Calculated properties

rVV10 run on C18H12F4 (P-1), +1% uniaxial strain along [010] (remark: doubtful: the cell isn't fully relaxed) finished: cell volume per atom = 10 Å³/atom; vs experiment: unstrained C18H12F4 (P-1): volume = 10.41 Å³/atom (183 K, diffraction)
vdW-DF3-opt2 run on zinc blende BeS, -1% biaxial strain in the (001) plane finished: strain energy per atom = 1.749 meV per atom, mean in-plane stress σ∥ (positive = tensile) = -1.788 GPa
GGA-PBEsol run on PtFeF₆ (R3̄, no. 148) finished: cell volume per atom = 13 Å³/atom
HSE06 run on Y3P2 (R-3m) finished: min. optical phonon freq. at Γ (imag. as negative) = 84.01 1/cm
HSEsol run on Fe₂TeS₆ (P4₂/mnm, no. 136) finished: magnetic moment per atom = 0.7 μB/atom
SCAN run on CaInCl3 (R3m) finished: calculated minimum direct energy gap = 4.241 eV
SOGGA run on VMnLi₄As₃O₁₂ (P1, no. 1) finished: heat of formation = -1.7 eV/atom
GGA-PBEsol run on Mo₄MgCa₃O₁₆ (C2, no. 5) finished: harmonic mean of the directional hole effective masses = 3.016 m0